DFT results

Compound & Space group & System & Theory & Remark & Result & lab value \\
\hline
ZnCdC2O6 & #148 & - & MACE-MPA-0 (machine-learned potential) & - & volume 11 Å³ per atom & - \\
VRuN & I-4m2 & - & GGA-PBE & - & volume 11 Å³ per atom & - \\
GaH2F & #123 & - & PET-MAD-S 1.6 (machine-learned potential) & - & energy of formation -0.8 eV per atom & - \\
rock-salt KH & - & - & r²SCAN & - & Poisson's ratio (Hill average) 0.195; longitudinal speed of sound in a polycrystal 4.493 km/s; transverse speed of sound in a polycrystal 2.766 km/s; elastic Debye temperature 321.0 K & - \\
cubic perovskite RbZnF3 & - & - & BLYP & - & volume 15 Å³ per atom & RbZnF3 (P63/mmc): volume = 14.50 Å³/atom (diffraction) \\
Ga3Al & P4/mmm & - & DFT-LDA & - & density of states within about 0.2 eV of the Fermi level 0.372 states/eV per atom & - \\
TaMn3Zn4 & #65 & -1.5% biaxial strain parallel to (100) & PET-OMat-S (machine-learned potential) & - & volume 14 Å³ per atom & - \\
In4PAs2Sb & #25 & (001) in-plane biaxial strain of +2.4%, no out-of-plane cell relaxation & GGA-PBEsol & - & mean distance to the nearest neighbour 2.658 Å; shortest distance from In to its first shell of neighbours 2.585 Å; longest distance from In to its first shell of neighbours 2.849 Å & - \\
Mn2Co3Pt3 & #115 & - & MACE-MPA-0 (machine-learned potential) & without LO-TO splitting & top optical phonon 235 cm⁻¹ & - \\
B1 AlN & - & (111) in-plane biaxial strain of +1.6%, no out-of-plane cell relaxation & MEAM (force field) & without LO-TO splitting & top optical phonon 400 cm⁻¹ & AlN (F-43m): highest zone-centre phonon = 646 cm⁻¹ (film, infrared spectroscopic ellipsometry) \\
Fe13Co3 & #123 & -1.5% biaxial strain parallel to (001) & GGA-PBE & - & lattice constant a 5.617 Å; lattice constant c 5.796 Å; density 8.197 g/cm³; mean distance to the nearest neighbour 2.455 Å; shortest distance from Fe to its first shell of neighbours 2.452 Å; longest distance from Fe to its first shell of neighbours 2.464 Å & - \\
NaCuVO4 & Cmcm & - & LAK & - & net moment 0.1 μB per atom & - \\
SnSiGe2 & #156 & - & DFT-LDA & - & lowest optical phonon at the zone centre (negative if imaginary) 47.76 cm⁻¹ & - \\
RuAl2 & Pmmn & - & GGA-PBE & - & volume 17 Å³ per atom & - \\
Mg2Zn4S3Te3 & #156 & - & DFT-LDA & doubtful: it includes the strain energy of another functional's geometry & energy of formation -0.7 eV per atom & - \\
VNbO4 & #65 & nonmagnetic calculation & HSE03 & - & calculated band gap 0.0 eV & - \\
Ti5CN4 & #166 & -2% biaxial strain parallel to (0001) & PET-OMAD-S (machine-learned potential) & - & energy relative to the unstrained cell 12.00 meV/atom; mean in-plane stress, positive in tension -10.29 GPa & - \\
NiO & R-3m & - & PBE+U & - & volume 9 Å³ per atom & NiO (Fm-3m): volume = 9.08 Å³/atom (diffraction) \\
TiAl & P-6m2 & -1% biaxial strain in the (0001) plane & EAM (force field) & without LO-TO splitting & top optical phonon 413 cm⁻¹ & - \\
Ir2Ni2GeSi & #187 & - & GGA-PBE & - & density of states within about 0.2 eV of the Fermi level 0.515 states/eV per atom & - \\
TiPBr & #156 & -1.5% biaxial strain parallel to (0001) & PBE+D3(BJ) & - & energy relative to the unstrained cell 4.403 meV/atom; mean in-plane stress, positive in tension -2.130 GPa & - \\
AlGaNAs & #8 & - & PBEsol+D3(BJ) & - & density of states within about 0.2 eV of the Fermi level 0.135 states/eV per atom & - \\
chalcopyrite CdSnAs2 & - & - & GGA-PBEsol & - & density 5.638 g/cm³; mean distance to the nearest neighbour 2.629 Å; lattice constant a 6.112 Å; lattice constant c 12.01 Å; mean distance from the Sn site to its 4 nearest neighbours 2.626 Å & density = 5.72 g/cm³ (chalcopyrite), a = 6.092 Å (chalcopyrite, X-ray diffraction) \\
B20 CoSi & P213 & - & PBE0 & - & calculated band gap 0.0 eV & - \\